crystal, space group, case, theory, remark, result, observed
Rh₂WO₆, P321, -, r²SCAN+U, -, atomic volume 10.7 Å^3/atom, -
CaB₂O₄, P6₃, -, r2SCAN, -, atomic volume 8.9 Å^3/atom, CaB2O4 (Pccn): volume = 10.35 Å³/atom (diffraction)
BiNbO₄, P-1, -, HSE06, -, computed minimum direct band gap 3.85 eV; computed E_g^SOC 3.68 eV, "optical gap = 3.36 eV (at an unstated temperature, by diffuse reflectance, on a polycrystal), band gap = 3.36 eV (powder, diffuse reflectance)"
Mg₄NiO₅, I4/mmm, -, r²SCAN+U, -, atomic volume 9.3 Å^3/atom, -
In2Ga5Sb3Te6, F222, -, HSE06, -, formation energy from the elements -0.34 eV/atom, -
ordered Bi₂Te₁.₅S₁.₅, R3m, -, HSE06+D3, -, magnetic moment per atom 0.00 μB per atom, -
Co₂Fe₄TeSe₅, P-6m2, -, r2SCAN, -, magnetic moment per atom 0.00 μB per atom, -
InSbOS₂, Pnma, -, HSE06, -, computed energy gap 1.68 eV, -
NdAlO3, R-3c, -, HSE06, 4f levels left out, computed energy gap 5.71 eV, -
GaAl₂C, R-3m, -, r2SCAN, -, atomic volume 14.7 Å^3/atom, -
L12 TiNi3, Pm-3m, "(221) surface, no spin", r2SCAN, -, surface energy γ 2.62 J/m², -
HfGeO₄, I4₁/amd, temperature: 300, r2SCAN, -, "largest eigenvalue of κ_lat (r2SCAN, phonon BTE, T = 300 K) 14.31 W/mK; κ_L (avg., isotopically pure, 300 K, r2SCAN-BTE) 13.02 W/mK; proportion of heat-carrying phonon scattering due to four-phonon interactions in an r2SCAN BTE calculation at 300 K 4.2 %; Λ_50 at 300 K (phonon BTE, r2SCAN) 49.2 nm; r2SCAN phonon thermal conductivity in the a direction at 300 K from Boltzmann transport theory 12.24 W/mK; κ_lat,b (300 K, BTE, r2SCAN) 12.24 W/mK", -
La₃SbTe₂, Immm, -, r²SCAN+rVV10, -, ρ_calc 6.43 g/cc; ΔE vs. competing phases -2 meV atom⁻¹; cohesive energy 5.16 eV/atom; DOS(E_F) 0.53 per eV per atom, -
GeSb3O6, P21, -, r2SCAN, -, formation energy from the elements -1.40 eV/atom, -
LiCuIn2Te4, I-4, -, HSE06, -, computed minimum direct band gap 1.52 eV, -
Cu₇SnS₈, F-43m, -, r2SCAN, -, difference in reflectivity between polarization directions at a wavelength of 555 nm 0 points, -
Pt₂Cu, P6₃/mmc, -, r2SCAN, -, formation energy from the elements -0.12 eV/atom, -
In5AsP4, Cmc21, -, r²SCAN+rVV10, -, shear modulus G 32 GPa; modulus of elasticity in tension 84 GPa, -
PbSn₂GeTe₄, Cm, -, r²SCAN+rVV10, -, formation energy from the elements -0.26 eV/atom, -
LiCa₂NiN₂, Pmmm, -, r2SCAN, -, formation energy from the elements -0.74 eV/atom, -
SO₂Cl₂(111) surface, Fdd2, -, r²SCAN+rVV10, -, surface energy γ 0.15 J/m², -
ordered Sn₀.₅Ge₀.₅Te, R3m, temperature: 300, Boltzmann equation in r²SCAN+rVV10, -, "mean κ_lat at T = 300 K obtained by solving the phonon Boltzmann equation with r2SCAN force constants 1.80 W/mK; lowest directional κ_L at 300 K (r2SCAN, phonon BTE) 1.45 W/mK; lattice thermal conductivity anisotropy ratio κ_max/κ_min at 300 K (BTE, r2SCAN) 1.36; r2SCAN BTE mode-averaged phonon linewidth normalized by frequency at 300 K 2.80 %; fractional contribution of intermode tunnelling to κ_ph at T = 300 K from the phonon Boltzmann equation in r2SCAN 7.00 %", -
ZnGaAlGeN₄(210) surface, Pc, -, r2SCAN, -, surface energy γ 2.00 J/m², -
ZnAlPSe, R3m, temperature: 300, "Boltzmann equation in PET-MAD, on a structure that the potential relaxed and DFT didn't", -, "orientationally averaged κ_ph at T = 300 K from the BTE with MLIP force constants 18.01 W/mK; largest eigenvalue of the κ_l tensor at 300 K (MLIP + BTE) 21.85 W/mK; lowest directional lattice thermal conductivity at 300 K from the Boltzmann transport equation with a machine-learning interatomic potential 10.35 W/mK; κ_L,max/κ_L,min at 300 K (MLIP, BTE) 2.11; mean phonon thermal conductivity κ_ph at 300 K for isotopically pure material (Boltzmann transport, machine-learned force field) 18.67 W/mK; average fractional linewidth Γ/ω at T = 300 K from the phonon BTE with an ML potential 0.62 %", -